Computed values

YGa2AlN4 (space group I-4) by PET-MAD-S 1.6+D3(BJ) (machine-learned potential) → V/N 12.4 Å3/atom
SnCuIn2 (space group Pm) by PBEsol → V/N 21.6 Å3/atom
InScSe2 (space group P63/mmc), under biaxial strain of +2% in the (0001) plane by PBEsol → V/N 24.8 Å3/atom
IrPdTi2La (space group I4mm) by r2SCAN → V/N 20.4 Å3/atom
CoB (space group Cmcm) by LDA → V/N 7.4 Å3/atom; vs expt.: CoB (Pnma): volume 7.86 Å³/atom (diffraction)
InCu4Ca (space group F-43m) by BLYP → V/N 16.9 Å3/atom
aluminum nitride (space group P63/mmc) by LAK → V/N 8.4 Å3/atom; vs expt.: AlN (P63mc): volume 10.43 Å³/atom (diffraction)
ordered SnS0.5Se0.5 (space group R-3m) by SCAN+rVV10 → V/N 25.6 Å3/atom